First-principles data

According to PBEsol, La2YSb2 (Pnma) has a density of 6.32 g/cm³, an energy above competing phases of 135 meV/atom and a states at Fermi level of 1.00 per eV per atom. At the Boltzmann equation in r2SCAN level, K2CdO2 (Pbcn) shows a share of the lattice thermal conductivity that is tunnelling between modes at 300 K by the Boltzmann equation in r2SCAN of 16.00 %, a ratio of the best direction's lattice thermal conductivity to the worst's at 300 K by the Boltzmann equation in r2SCAN of 1.76, a lattice thermal conductivity in its worst direction at 300 K by the Boltzmann equation in r2SCAN of 1.37 W/(m K), a mean width of the phonons, as a share of their frequency, at 300 K by the Boltzmann equation in r2SCAN of 5.60 %, a mean lattice thermal conductivity at 300 K by the Boltzmann equation in r2SCAN of 1.85 W/(m K) and a mean lattice thermal conductivity in r2SCAN at 300 K in grains of 20 nm of 1.05 W/(m K). According to r²SCAN, Fe2Pt3Al (Cmmm) has a formation energy of -0.58 eV/atom. At the r2SCAN+rVV10 level, the (011) surface plane of NbBr2Cl2 (Immm) shows an ionization energy of 6.64 eV. At the r²SCAN level, MgAl10O16 (R3m) shows a lattice thermal conductivity along a at 300 K by the Boltzmann equation in r2SCAN of 26.06 W/(m K), a lattice thermal conductivity along b at 300 K by the Boltzmann equation in r2SCAN of 26.06 W/(m K), a lattice thermal conductivity along c at 300 K by the Boltzmann equation in r2SCAN of 25.17 W/(m K), a free path beyond which half of the heat is carried at 300 K by the Boltzmann equation in r2SCAN of 99.9 nm, a mean lattice thermal conductivity with one isotope of each element at 300 K by the Boltzmann equation in r2SCAN of 25.83 W/(m K) and a share of the heat-carrying phonons' scattering that is by four-phonon collisions at 300 K by the Boltzmann equation in r2SCAN of 2.2 %. According to r²SCAN, H-phase Ti2AlN has a phonon-limited resistivity at 300 K along the best direction in r2SCAN of 15.91 μΩ cm, a ratio of the highest to the lowest resistivity by direction in r2SCAN of 1.51, a phonon-limited resistivity at 77 K by Ziman's formula in r2SCAN of 0.95 μΩ cm, a rise of the phonon-limited resistivity with temperature at 300 K in r2SCAN of 0.456 % per K, a Drude lifetime of the electrons at 300 K in r2SCAN of 17.6 fs and a plasma energy in r2SCAN of 3.94 eV. According to strained cells' levels (r2SCAN, without spin-orbit coupling), Cu2Zn3(AsO4)4 (P1) has an electrons' deformation potential of 1.7 eV. According to r2SCAN+rVV10, orthorhombic indium monosulfide (Pnnm) has a volume of 23.9 Å³/atom. Experimentally, it has a volume of 23.29 Å³/atom (diffraction). According to r2SCAN+rVV10, MgZn2Te3 (Imm2) has a lattice thermal conductivity along a at 300 K by the Boltzmann equation in r2SCAN of 14.48 W/(m K), a lattice thermal conductivity along b at 300 K by the Boltzmann equation in r2SCAN of 12.80 W/(m K), a lattice thermal conductivity along c at 300 K by the Boltzmann equation in r2SCAN of 12.91 W/(m K), a free path beyond which half of the heat is carried at 300 K by the Boltzmann equation in r2SCAN of 389.1 nm, a mean lattice thermal conductivity with one isotope of each element at 300 K by the Boltzmann equation in r2SCAN of 13.83 W/(m K) and a share of the heat-carrying phonons' scattering that is by four-phonon collisions at 300 K by the Boltzmann equation in r2SCAN of 20.4 %. At the r2SCAN+rVV10 level, the (001) surface plane of CsLiZnS2 (I-4m2) (remark: may be polar) shows a surface energy of 1.24 J/m2. According to the Boltzmann equation for a metal (on r2SCAN's electron-phonon coupling, with PBEsol's spin-orbit correction), ZrTaSi (Pnma) has a mean free path of electrons at 300 K in r2SCAN, with any correction for spin-orbit coupling of 6.2 nm, a phonon-limited resistivity at 300 K in r2SCAN, with any correction for spin-orbit coupling of 33.58 μΩ cm, a resistivity at 300 K of a square wire 8 nm wide in r2SCAN, with any correction for spin-orbit coupling of 36.3 μΩ cm, a Drude lifetime of the electrons at 300 K in r2SCAN, with any correction for spin-orbit coupling of 14.6 fs, a ratio of the highest to the lowest resistivity by direction of 2.48 and a phonon-limited resistivity at 300 K along the best direction of 21.99 μΩ cm. According to r2SCAN+rVV10, K3SbSe4 (potassium tetraselenoantimonate) (R3c) has a formation energy of -1.03 eV/atom. According to Boltzmann equation in r2SCAN, Cu2CdSiTeS3 (Cm) has a share of the lattice thermal conductivity that is tunnelling between modes at 300 K by the Boltzmann equation in r2SCAN of 2.84 %, a ratio of the best direction's lattice thermal conductivity to the worst's at 300 K by the Boltzmann equation in r2SCAN of 1.23, a lattice thermal conductivity in its worst direction at 300 K by the Boltzmann equation in r2SCAN of 3.11 W/(m K), a mean width of the phonons, as a share of their frequency, at 300 K by the Boltzmann equation in r2SCAN of 3.78 % and a mean lattice thermal conductivity at 300 K by the Boltzmann equation in r2SCAN of 3.44 W/(m K). According to r²SCAN, W5Si3N (P63/mcm) has a spin polarisation of the current, negative for the minority spin of 0.00 %, a lowest plasma frequency of any direction of 3.21 eV, a highest plasma frequency of any direction of 4.41 eV, a resistivity times mean free path of 13.5 10⁻¹⁶ Ω m², a resistivity times mean free path, along the best axis of 10.2 10⁻¹⁶ Ω m² and a resistivity times mean free path, along the worst axis of 16.1 10⁻¹⁶ Ω m². At the phonons alone in r2SCAN, at 300 K level, Y2Ni3Si5 (Ibam) shows a mean free path of electrons at 300 K in r2SCAN of 11.1 nm. At the r2SCAN, with independent particles level, Nb3VS6 (P6322) shows a film's extinction coefficient k at 365 nm of 1.60 and a film's refractive index n at 365 nm of 3.18. At the r²SCAN level, BaTm2O4 (Cmcm) shows an electronic permittivity by r2SCAN of 3.97. At the r²SCAN level, InSnO2 (R-3m) shows a volume of 15.8 Å³/atom. At the PBEsol level, Cu2Sb (dicopper antimonide) (P4/nmm) shows a density of 8.74 g/cm³, an energy above competing phases of 7 meV/atom and a states at Fermi level of 0.29 per eV per atom. In the lab, Cu2Sb (P4/nmm) shows a density of 8.42 g/cm³ (cuprostibite, calculated from cell, natural mineral, X-ray). According to HSE06, AlICl2 (C2/m) (carriers: electrons) has an electron mass in HSE06, in the lightest direction of 0.44 mₑ, an electron mass in HSE06, in the heaviest direction of 0.60 mₑ, a density-of-states mass of the electrons in HSE06 of 0.52 mₑ, an assured density-of-states mass of the electrons in HSE06 of 0.52 mₑ, a complexity factor of the electrons in HSE06 of 1 and an assured complexity factor of the electrons in HSE06 of 1. At the r²SCAN level, cubic strontium nickelate shows a volume of 10.9 Å³/atom. According to Boltzmann equation in the hybrid HSE06, spinel nickel germanate (temperature: 300) (remark: without scattering by spins) has a mean lattice thermal conductivity at 300 K by the Boltzmann equation in HSE06 of 34.67 W/(m K), a lattice thermal conductivity in its worst direction at 300 K by the Boltzmann equation in HSE06 of 34.67 W/(m K) and a ratio of the best direction's lattice thermal conductivity to the worst's at 300 K by the Boltzmann equation in HSE06 of 1.00. According to r²SCAN, La2InTe (Cmcm) has a mean linear thermal expansion at 300 K in the full quasi-harmonic approximation by r2SCAN of 12.2 10⁻⁶/K and a share of the positive part of the expansion at 300 K that modes with a negative Grüneisen parameter cancel, by r2SCAN of 0.00 %. At the r2SCAN+rVV10 level, ZnGa2GeN4 (Pmn21) shows a volume of 11.3 Å³/atom.